cubic strontium titanium oxide in Pm3̄m
functional: r²SCANh
lattice parameter a: 3.896 Å
experiment: a = 3.905 Å (cubic perovskite, bulk)

AlTi₄N₃ MAX phase
functional: AM05
lattice parameter a: 2.958 Å
unit-cell edge length c: 23.274 Å
experiment: a = 2.988 Å (hexagonal)

Ba2V2Te2O11 in P21/m
functional: vdW-DF3-opt2
lattice parameter a: 7.460 Å
lattice parameter b: 7.664 Å
unit-cell edge length c: 9.552 Å
angle β between lattice vectors a and c: 93.57 degrees

Pb4(BO3)2(SO4) in P21/c
functional: HSEsol
lattice parameter a: 6.918 Å
lattice parameter b: 15.858 Å
unit-cell edge length c: 9.469 Å
angle β between lattice vectors a and c: 109.25 degrees

A15 niobium stannide
functional: vdW-DF3-opt2
lattice parameter a: 5.283 Å
experiment: a = 5.289 Å

XA-type Fe₂CoSi
functional: revTPSS
lattice parameter a: 5.534 Å
experiment: a = 5.64 Å (polycrystal, 295 K, powder X-ray diffraction)

Rb4Ge(P2S6)2 in C2/c
functional: HSE
lattice parameter a: 12.848 Å
lattice parameter b: 8.365 Å
unit-cell edge length c: 24.070 Å
angle β between lattice vectors a and c: 101.94 degrees

PbCl2-type barium diiodide
functional: r²SCAN+D3
lattice parameter a: 8.909 Å
lattice parameter b: 5.296 Å
unit-cell edge length c: 10.712 Å
experiment: a = 8.922, b = 5.304, c = 10.695 Å (quoted from Brackett et al., on the paper's own axes)

CeRhAs in Pnma
functional: r²SCAN+rVV10
lattice parameter a: 7.588 Å
lattice parameter b: 4.404 Å
unit-cell edge length c: 7.150 Å
experiment: a = 7.535, b = 4.308, c = 7.365 Å (diffraction, on the paper's own axes)

TiAu₂ in I4/mmm
functional: B3LYP
lattice parameter a: 3.507 Å
unit-cell edge length c: 8.754 Å
experiment: a = 3.43 Å

CuF (copper monofluoride) in F4̄3m
functional: LAK
lattice parameter a: 4.852 Å

K₂CrO₄ (dipotassium chromate) in Pnma
functional: RPBE
remark: it relaxed far from the starting structure
lattice parameter a: 8.048 Å
lattice parameter b: 6.298 Å
unit-cell edge length c: 10.909 Å
experiment: a = 7.663, b = 5.922, c = 10.388 Å (diffraction, on the paper's own axes)

NaH in Fm-3m
functional: r²SCAN+rVV10
lattice parameter a: 4.778 Å
experiment: a = 4.89 Å (rock salt)

BiMn₂O₅ in Pbam
functional: r²SCAN+D4
lattice parameter a: 7.499 Å
lattice parameter b: 8.536 Å
unit-cell edge length c: 5.723 Å
experiment: a = 7.54, b = 8.534, c = 5.766 Å (diffraction, on the paper's own axes)

La₃Ni in Pnma
functional: BLYP
lattice parameter a: 7.325 Å
lattice parameter b: 10.561 Å
unit-cell edge length c: 6.751 Å

SrBi2Nb2O9 in Cmc21
functional: PBE0
lattice parameter a: 25.065 Å
lattice parameter b: 5.564 Å
unit-cell edge length c: 5.603 Å
experiment: a = 25, b = 5.506, c = 5.506 Å (diffraction, on the paper's own axes)

KSb₅S₈ in Pc
functional: GGA-PBE
lattice parameter a: 8.709 Å
lattice parameter b: 19.726 Å
unit-cell edge length c: 12.624 Å
angle β between lattice vectors a and c: 133.59 degrees

cristobalite-type boron orthophosphate
functional: RPBE
lattice parameter a: 4.495 Å
unit-cell edge length c: 6.753 Å
experiment: a = 4.334 Å (high-cristobalite type)

YSAG (yttrium scandium aluminium garnet)
functional: r²SCAN+D4
lattice parameter a: 12.303 Å
experiment: a = 12.324 Å

nine-layer rhombohedral barium ruthenium trioxide
functional: HSE06+D3
lattice parameter a: 5.688 Å
unit-cell edge length c: 21.329 Å
experiment: a = 5.75, c = 21.6 Å (9R, ceramic)

rock-salt silver monochloride
functional: AM05
lattice parameter a: 5.484 Å
experiment: a = 5.54 Å (sodium chloride structure, 298 K)

tetragonal iron hemiboride
functional: DFT-LDA
lattice parameter a: 4.929 Å
unit-cell edge length c: 4.066 Å
experiment: a = 5.078 Å (CuAl2 type)

Fe2P in P-62m
functional: r²SCAN
lattice parameter a: 5.780 Å
unit-cell edge length c: 3.400 Å
experiment: a = 5.69, c = 3.458 Å (diffraction)

chalcopyrite cadmium tin diphosphide in I4̄2d
functional: rev-vdW-DF2
lattice parameter a: 5.942 Å
unit-cell edge length c: 11.653 Å
experiment: a = 5.9, c = 11.518 Å (chalcopyrite, 298 K)